At the PET-OMAD-S (machine-learned potential) level, Hf2AgCd (P4mm) shows a G_VRH of 43.21 GPa, an E_Hill of 112.9 GPa, an elastic tensor component C11 of 151.2 GPa, an elastic tensor component C12 of 54.05 GPa, an elastic tensor component C13 of 83.44 GPa and an elastic tensor component C33 of 132.6 GPa.
At the PET-OMAD-S (machine-learned potential) level, Hf5Zr2C7 (C2/m) shows a G_VRH of 153.4 GPa, an E_Hill of 374.7 GPa, a Poisson's ratio (Hill) of 0.221, a speed of sound (longitudinal, polycrystalline) of 6.213 km/s, a transverse elastic wave velocity in the polycrystal of 3.717 km/s and a Θ_D (elastic) of 529.3 K.
At the LDA level, TlGaSeTe (R3m, #160) shows a G_VRH of 17.23 GPa, an E_Hill of 43.63 GPa, an elastic tensor component C11 of 70.18 GPa, an elastic tensor component C12 of 22.49 GPa, an elastic tensor component C13 of 16.44 GPa and an elastic tensor component C33 of 40.37 GPa.
At the MACE-MPA-0+D3(BJ) (machine-learned potential) level, HfSnGe2O8 (I-4) shows a G_VRH of 78.11 GPa, an E_Hill of 208.3 GPa, an elastic tensor component C11 of 403.7 GPa, an elastic tensor component C12 of 165.8 GPa, an elastic tensor component C13 of 128.3 GPa and an elastic tensor component C33 of 269.6 GPa.
At the EAM (force field) level, Co5Pd (R32, #155) shows a G_VRH of 56.78 GPa, an E_Hill of 154.5 GPa, an elastic tensor component C11 of 253.5 GPa, an elastic tensor component C12 of 163.3 GPa, an elastic tensor component C13 of 128.0 GPa and an elastic tensor component C33 of 316.2 GPa.
At the MACE-MPA-0 (machine-learned potential) level, SrBaZr2O6 (Pmm2, #25) shows a G_VRH of 73.69 GPa and an E_Hill of 188.6 GPa.
At the Stillinger-Weber (force field) level, Cd4SSe2Te (Pm, #6) shows a G_VRH of 29.16 GPa and an E_Hill of 73.67 GPa.
At the PBEsol level, SnSiO4 (I-4, #82) (on the lattice of GeSiO4) shows a G_VRH of 7.01 GPa, an E_Hill of 19.36 GPa, an elastic tensor component C11 of 46.90 GPa, an elastic tensor component C12 of 6.85 GPa and an elastic tensor component C13 of 26.17 GPa.
According to EAM (force field), Pd5Ni3 (Cmm2, #35) has a G_VRH of 47.30 GPa, an E_Hill of 129.9 GPa, a Poisson's ratio (Hill) of 0.373, a speed of sound (longitudinal, polycrystalline) of 4.649 km/s, a transverse elastic wave velocity in the polycrystal of 2.093 km/s and a Θ_D (elastic) of 294.3 K.
At the GFN1-xTB (tight binding) level, Ti (P6/mmm, #191) shows a G_VRH of 41.72 GPa, an E_Hill of 114.2 GPa, an elastic tensor component C11 of 239.3 GPa, an elastic tensor component C12 of 132.5 GPa, an elastic tensor component C13 of 80.05 GPa and an elastic tensor component C33 of 244.6 GPa. Experimentally, it has a shear modulus of 60 GPa (polycrystal, resonant ultrasound), a Young's modulus of 152 GPa (polycrystal, resonant ultrasound), a C11 of 178.9 GPa (300 K, measured polycrystal stiffness), a C12 of 90.2 GPa (300 K, measured polycrystal stiffness), a C13 of 60.8 GPa (300 K, measured polycrystal stiffness) and a C33 of 228.4 GPa (300 K, measured polycrystal stiffness).
According to r2SCAN, löllingite-type RuAs2 has a G_VRH of 118.6 GPa, an E_Hill of 286.0 GPa, a Poisson's ratio (Hill) of 0.206, a speed of sound (longitudinal, polycrystalline) of 6.237 km/s and a transverse elastic wave velocity in the polycrystal of 3.796 km/s.
At the GFN1-xTB (tight binding) level, GaP (Pa-3) shows a G_VRH of 39.74 GPa, an E_Hill of 98.71 GPa, an elastic tensor component C11 of 120.0 GPa, an elastic tensor component C12 of 35.71 GPa, an elastic tensor component C44 of 38.22 GPa and a Poisson's ratio (Hill) of 0.242. In experiments on GaP (F-43m), the shear modulus is 55.3 GPa (isotropic average of measured elastic constants), the Young's modulus is 139 GPa (polycrystal, 298 K) and the Poisson's ratio is 0.305 (298 K).
According to PBEsol, In3GaAs3Bi (Amm2, #38) has a G_VRH of 21.11 GPa, an E_Hill of 55.42 GPa, a Poisson's ratio (Hill) of 0.313, a speed of sound (longitudinal, polycrystalline) of 3.577 km/s, a transverse elastic wave velocity in the polycrystal of 1.867 km/s and a Θ_D (elastic) of 202.2 K.
At the PET-OMAD-S (machine-learned potential) level, In4AlSb5 (Imm2) shows a G_VRH of 20.99 GPa, an E_Hill of 53.81 GPa, a Poisson's ratio (Hill) of 0.282, a Vickers hardness (empirical model) of 3.169 GPa, a speed of sound (longitudinal, polycrystalline) of 3.563 km/s and a transverse elastic wave velocity in the polycrystal of 1.963 km/s.
According to PBE+D3(BJ), CdCl2 (R-3m, #166) has a G_VRH of 10.30 GPa, an E_Hill of 26.71 GPa, an elastic tensor component C11 of 54.57 GPa, an elastic tensor component C12 of 21.44 GPa and an elastic tensor component C13 of 11.41 GPa.
According to SevenNet-l3i5 (machine-learned potential), K2SbNbO6 (Pm) has a G_VRH of 90.41 GPa, an E_Hill of 220.5 GPa, a Poisson's ratio (Hill) of 0.220, a speed of sound (longitudinal, polycrystalline) of 7.188 km/s, a transverse elastic wave velocity in the polycrystal of 4.308 km/s and a Θ_D (elastic) of 599.6 K.